formula & symmetry & system & observed & theory & result \\
\hline
rhombohedral Y₂C & R3̄m, #166 & +3% isotropic strain within the (0001) plane & unstrained Y2C (R-3m): resistivity 446 μΩ cm (293 K), resistivity 217 μΩ cm (polycrystal, 300 K) & DFT-PBEsol & phonon-limited basal-plane resistivity at room temperature 54.53 μΩ cm; c-axis resistivity due to electron-phonon scattering at room temperature 164.5 μΩ cm; λe-ph 0.297; electronic mean free path at room temperature 3.089 nm \\
hexagonal Cu₃Al & P6̄m2, #187 & - & - & DFT-PBEsol & phonon-limited basal-plane resistivity at room temperature 4.846 μΩ cm; c-axis resistivity due to electron-phonon scattering at room temperature 3.378 μΩ cm; electronic mean free path at room temperature 26.92 nm \\